Computed values

| Crystal | Symmetry | Case | Functional | Remark | Volume [Å³/atom] | experimental value |
|---|---|---|---|---|---|---|
| trigonal Hf2CrN3 | P-3m1, No. 164 | +4.5% equibiaxial strain in (0001) | PBE+rVV10L | - | 11.1 | - |
| Sn2TiMo2S10 | P-3m1 | - | rVV10 | - | 20.7 | - |
| Mg2Zn3O5 | Cm | - | SevenNet-0 (machine-learned potential) | - | 12.4 | - |
| rhombohedral CaCeCo2O6 | R32, No. 155 | at p = 2 GPa | PBEsol | - | 10.1 | - |
| L21 TiCo2Mn | - | - | optB88-vdW | - | 12.4 | - |
| Mg2Cd3Te5 | R3m | +1% uniaxial strain along [0001] | r2SCAN | - | 34.8 | - |
| β′-ZnAg | - | - | PBE | - | 16.2 | volume 15.72 Å³/atom (diffraction) |
| rhombohedral RuAl (ruthenium aluminide) | R-3m, No. 166 | - | MACE-MPA-0 (machine-learned potential) | - | 13.9 | RuAl (Pm-3m): volume 13.39 Å³/atom (diffraction) |
| rhombohedral CoNi3 | R-3m, No. 166 | -1.5% equibiaxial strain in (0001) | PET-OMat-S (machine-learned potential) | - | 10.5 | - |
| orthorhombic In2O3 (indium oxide) | Pbcn, No. 60 | -1% equibiaxial strain in (100) | PET-MAD-S 1.6 (machine-learned potential) | - | 12.2 | unstrained In2O3 (R-3c): volume 12.61 Å³/atom (diffraction) |
| monoclinic TiWAl6 | C2/m, No. 12 | under uniaxial strain of +3% in the [010] direction | PBEsol | - | 15.3 | - |
| BiNbTe4 | Imma | -0.5% biaxial strain in the (010) plane | optB88-vdW | - | 35.1 | - |
| tetragonal Al2AsBi | P-4m2, No. 115 | - | PBE | - | 28.0 | - |
| tetragonal YScN2 | P4/mmm, No. 123 | under uniaxial strain of +2% in the [110] direction | LDA | - | 12.6 | - |
| orthorhombic ZrNbFe2 | Amm2, No. 38 | - | PET-OMat-S (machine-learned potential) | doubtful: it relaxed to a cell whose proportions differ from the given one's by over 8% | 15.5 | - |
| orthorhombic MgScYO4 | Aem2, No. 39 | at p = 3 GPa | PBE | - | 11.9 | - |